Cr2Se3 (R-3), +2.25% uniaxial strain along [0001]; SCAN; largest spin moment on one atom 2.881 μB [measured: unstrained Cr2Se3 (R-3): ordered moment 2.6 μB (for Cr, 6.5 K, quoted from the magnetic structure study of Adachi et al.)]
Mn2NbP12 (C2/c); PBE; largest spin moment on one atom 0.230 μB
spinel Fe2MnO4; LAK; largest spin moment on one atom 4.017 μB [measured: ordered moment 4.6 μB (spinel, powder, for Mn, 4.2 K, mean over tetrahedral A site, about 81% Mn, rest Fe, neutron diffraction)]
VMoSe3Te (P3m1), on the lattice of WMoSe3Te; PBE; largest spin moment on one atom 0.774 μB
RuTiBa2O6 (Amm2); HSE06 (remark: doubtful); largest spin moment on one atom 1.421 μB
FeCs4Ge2O7 (P-1); PBE+U; largest spin moment on one atom 3.730 μB
In7Co11Mg2 (P2/m); PBE; largest spin moment on one atom 1.740 μB
Li4ScMn3O8 (C2/m); PBE+U; largest spin moment on one atom 3.840 μB